Computed values

PBE predicts that CdSiO<sub>3</sub> (No. 148) (P = 2 GPa) has a V/N of 11 Å^3/atom. In the lab, CdSiO3 (P21/c) at ambient pressure shows a volume of 12.62 Å³/atom (293 K, diffraction).

r2SCAN gives ScIn<sub>2</sub>YN<sub>4</sub> (scandium indium yttrium nitride) (No. 156) a V/N of 16 Å^3/atom.

EAM (force field) predicts that FeCoPtNi intermetallic (No. 47) (ε<sub>biax</sub> = -0.75% in the (001) plane) has a V/N of 12 Å^3/atom.

PBE predicts that AlYO<sub>3</sub> (aluminum yttrium oxide) (No. 156) has a V/N of 13 Å^3/atom. Experiment gives AlYO3 (P63/mmc) a volume of 12.34 Å³/atom (diffraction).

PET-OMat-S (machine-learned potential) predicts that TaMo<sub>3</sub>CN (No. 8) has a V/N of 13 Å^3/atom.

BLYP predicts that ferroelectric LiNbO<sub>3</sub> (No. 161) has a V/N of 11 Å^3/atom. In the lab, it shows a volume of 10.63 Å³/atom (293 K, diffraction).

MACE-MPA-0 (machine-learned potential) predicts that ordered GeSe<sub>0.5</sub>S<sub>0.5</sub> (No. 26) has a V/N of 24 Å^3/atom.

EAM (force field) predicts that Pd<sub>3</sub>Cu intermetallic (No. 65) has a V/N of 14 Å^3/atom.